InGaAl₄Se₆ (#8), +3.38% shear deformation between [010] and [001] by BLYP+D3 => hole effective mass (harmonic mean over directions) 1.277 m₀
Li₂RaGeSe₄ (#121), -0.8% strain applied along the [100] axis by r2SCAN => hole effective mass (harmonic mean over directions) 0.863 m₀, energy relative to the unstrained structure 0.113 meV atom⁻¹, uniaxial stress (tension positive) -0.311 GPa
NiPtF₆ (#148) by r2SCAN => hole effective mass (harmonic mean over directions) 4.419 m₀, G_Hill 32.32 GPa, Young's modulus (Voigt–Reuss–Hill average) 79.85 GPa, largest local spin magnetic moment μ_spin 1.735 μB, VRH Poisson's ratio 0.235, v_L (polycrystal) 3.813 km s⁻¹
C₄H₁₂CuN₂O₄ (#14), under 2 GPa by r2SCAN+D3(BJ) (remark: doubtful) => hole effective mass (harmonic mean over directions) 4.864 m₀
alpha-SnSe (Pnma), +4.5% shear strain between [100] and [001] by rev-vdW-DF2 => hole effective mass (harmonic mean over directions) 0.257 m₀, energy relative to the unstrained structure 2.432 meV atom⁻¹, shear stress σ_s 0.625 GPa; vs measured: unstrained SnSe (Pnma): hole mass 0.35 m_e (photoemission)
Cs₂SiH₆ (#225), +1% strain applied along the [001] axis by PBEsol (remark: doubtful) => hole effective mass (harmonic mean over directions) 1.722 m₀
CaFeAs₂O₆ (#146) by r2SCAN => hole effective mass (harmonic mean over directions) 3.269 m₀, largest local spin magnetic moment μ_spin 4.074 μB, median energy of optical transitions 4.777 eV
Y3AlO6 (R3), at 3 GPa by PBEsol (remark: doubtful) => hole effective mass (harmonic mean over directions) 2.096 m₀
LiH₃O₂ (#12) by r2SCAN+D3(BJ) (remark: doubtful) => hole effective mass (harmonic mean over directions) 3.185 m₀
Pb4MgSe2Te3 (I4mm) by PBEsol => hole effective mass (harmonic mean over directions) 0.184 m₀, G_Hill 23.00 GPa, Young's modulus (Voigt–Reuss–Hill average) 59.14 GPa, C11 81.64 GPa, C12 47.70 GPa
Hg₂GeTe₄ (#121) by PBEsol+D3(BJ) => hole effective mass (harmonic mean over directions) 0.129 m₀; vs measured: Hg2GeTe4 (I-4): hole mass 0.21 m_e (polycrystal, 323 K, density-of-states mass from Seebeck and Hall data)
SrCF (#12), -4.5% equibiaxial strain in (001) by HSEsol (remark: doubtful) => hole effective mass (harmonic mean over directions) 5.074 m₀
AsS₂ (#12), -1% strain applied along the [010] axis by optPBE-vdW => hole effective mass (harmonic mean over directions) 0.446 m₀, energy relative to the unstrained structure 0.555 meV atom⁻¹, uniaxial stress (tension positive) -0.706 GPa
C16H6S6 (C2/c), at 3 GPa by r2SCAN+D3(BJ)-ATM => hole effective mass (harmonic mean over directions) 0.965 m₀
Ca₂TiO₄ (#91), +1.5% strain applied along the [001] axis by PBEsol => hole effective mass (harmonic mean over directions) 1.935 m₀, energy relative to the unstrained structure 0.272 meV atom⁻¹, uniaxial stress (tension positive) 0.619 GPa
PSF3 (Pmn21), at 6 GPa by vdW-DF-cx => hole effective mass (harmonic mean over directions) 1.473 m₀
BaAl2HfO6 (P4/mmm) by mBJ => hole effective mass (harmonic mean over directions) 2.453 m₀
MgBeZn₄S₆ (#8) by GLLB-SC => hole effective mass (harmonic mean over directions) 0.625 m₀
CaAlF5 (Immm), on the lattice of CaCoF5 by PBEsol (remark: doubtful) => hole effective mass (harmonic mean over directions) 7.153 m₀
AlB₂N₃ (#12) by r2SCAN+rVV10 (remark: doubtful) => hole effective mass (harmonic mean over directions) 1.025 m₀
K2CdTiO4 (I-4), +2.25% shear strain between [001] and [110] by r2SCAN (remark: doubtful) => hole effective mass (harmonic mean over directions) 5.644 m₀
Na₂SrBe₂F₈ (#166), +3.6% shear deformation between [112̄0] and [11̄00] by HSE06 (remark: doubtful) => hole effective mass (harmonic mean over directions) 5.032 m₀
Ga2Al3BAs6 (Cm), +1.2% biaxial strain in the (010) plane by r2SCAN => hole effective mass (harmonic mean over directions) 0.189 m₀, energy relative to the unstrained structure 3.469 meV atom⁻¹, ⟨σ_∥⟩ (tension positive) 2.142 GPa
Sn₂SiGeO₈ (#51) by r2SCAN => hole effective mass (harmonic mean over directions) 1.461 m₀